First-principles data

With LDA, we obtain for Cu substituting for Zn (site 3 of 3) in Zn3In2S6 (P3m1) (1 in 9) (remark: doubtful: it includes the strain energy of another functional's geometry) a substitution energy of 0.70 eV.
With PBE, we obtain for NbWTi2O8 (Pm) a density of states within about 0.4 eV of the Fermi level of 0.417 states/eV per atom.
With PBE, we obtain for the (001) surface of CoNi$_{2}$Si$_{6}$ (No. 71) (d$_{slab}$ = 11.4 Å) (remark: doubtful: it includes the strain energy of another functional's geometry) a surface energy of 1.29 J/m2.
With PBE+D3(BJ), we obtain for Pt2S2SeTe (P3m1) a density of states within about 0.4 eV of the Fermi level of 0.276 states/eV per atom.
With r2SCAN, we obtain for In substituting for Ca in CaMnF4 (I4/mcm) (1 in 4) (remark: doubtful: it includes the strain energy of another functional's geometry) a substitution energy of 6.40 eV.
Calculations on the (010) surface of Ga3AlN4 (Cm) (4.8 Å film) with r2SCAN yield an ionization potential of 5.76 eV.
Calculations on a nitrogen-on-oxygen substitution (site 1 of 4) in LuYTa$_{2}$O$_{8}$ (No. 5) (dopant: N, 12.5%) with PBE0 (remark: doubtful) yield a calculated widest gap near the Fermi level of 2.942 eV.
Calculations on Na3As-type Na$_{3}$Sb with PBEsol yield a lattice constant a of 5.308 Å, a lattice constant c of 9.440 Å, a density of 2.751 g/cm³, a mean distance to the nearest neighbour of 3.102 Å and a mean distance from Na to its 9 nearest neighbours of 3.359 Å. Experiment gives it a = 5.36, c = 9.5 Å (α, hexagonal) and a density of 2.67 g/cm³ (hexagonal, calculated density).
With r2SCAN+rVV10, we obtain for Mo$_{2}$Te$_{3}$S (No. 8) a lattice constant a of 28.59 Å, a lattice constant b of 3.443 Å, a lattice constant c of 5.953 Å, a density of 7.013 g/cm³, a mean distance to the nearest neighbour of 2.563 Å and a β of the conventional cell of 101.3 °.
With PET-MAD-S 1.6 (machine-learned potential), we obtain for the (010) surface of LiC (No. 71) (d$_{slab}$ = 16.9 Å) a surface energy of 0.95 J/m2.
With PBE+D3(BJ), we obtain for a 2D sheet of ZnBi$_{2}$Se$_{4}$ (No. 166) (2 ML) a cleavage energy of 0.40 J/m2.
Calculations on MgZnO2 (P3m1) with HSE06@PBE yield a calculated smallest direct gap of 3.585 eV. In experiments on MgZnO2 (alloy, P63mc), the band gap is 4.5 eV (film).